Compound & Symmetry & Case & experimental value & Theory & Result \\
\hline
palladium tin sulfide (Pd₂SnS₆) & C2/m & keeping the Pd₂GeS₆ lattice & - & r2SCAN+D3(BJ) & photon energy at which the absorption coefficient reaches 10 μm⁻¹ 1.488 eV; reflectivity at 589 nm 51.08 %; refractive index n (λ = 589 nm) 4.333; optical constant k at λ = 589 nm 2.643; refractive index n (λ = 193 nm) 1.802; optical constant k at λ = 193 nm 1.098 \\
stannite Cu₂CdGeSe₄ & I-42m & +2.4% [110] uniaxial strain, lateral dimensions fixed & unstrained Cu2CdGeSe4 (I-42m): band gap 1.29 eV (300 K) & HSE06 & computed lowest direct bandgap 0.773 eV \\
yttrium oxide (Y₃O) & P6₃22 & - & - & PBEsol & lattice parameter a 6.099 Å; cell parameter along the c axis 5.553 Å; density 5.250 g/cm^3; mean nearest-neighbour (NN) spacing 2.419 Å \\
cadmium tin zinc oxide (Cd₂Sn₃ZnO₆) & P4mm & - & - & r²SCAN & reciprocal of the direction-averaged inverse hole effective mass 0.583 m_e \\